triclinic PbMg₂₃N₁₆ (P1, no. 1) by r²SCANh -> theoretical band gap 1.44 eV
LiSrYMg3N4 (P21/m) by HSE06 hybrid DFT -> theoretical band gap 2.95 eV
BeWO4 (Pm-3n) by HSE06 hybrid DFT -> theoretical band gap 6.20 eV
monoclinic Al₁₅Ti₈NbO₄₀ (Pm, no. 6) by HSE06 hybrid DFT -> theoretical band gap 1.47 eV
ZnTe2 (P-421m) by HSE06 hybrid DFT -> theoretical band gap 1.42 eV
LaTa5O14 (Pmma) by HSE06 hybrid DFT -> theoretical band gap 4.30 eV
tetragonal ordered Mg₀.₈Cd₀.₂S (I4/m, no. 87) by HSE06 hybrid DFT -> theoretical band gap 3.01 eV
tetragonal LiInO₂ by DD-r²SCANH with spin-orbit coupling -> theoretical band gap 4.60 eV; vs lab value: band gap = 4.0 eV (tetragonal, powder, UV-vis diffuse reflectance)
BaTh(BO3)2 (R-3) by HSE06 hybrid DFT -> theoretical band gap 6.13 eV
Cs2Zn2ZrSe4S (C2/m) by HSE06 hybrid DFT -> theoretical band gap 1.42 eV
orthorhombic IrGe (Pnma, no. 62) by HSE06 hybrid DFT -> theoretical band gap 0.00 eV; vs lab value: band gap = 0 eV (B13, MnP type, a metal, no gap)
rhombohedral AgBe₂AlO₄ (R3̄m, no. 166) by DD-r²SCANH with spin-orbit coupling -> theoretical band gap 4.29 eV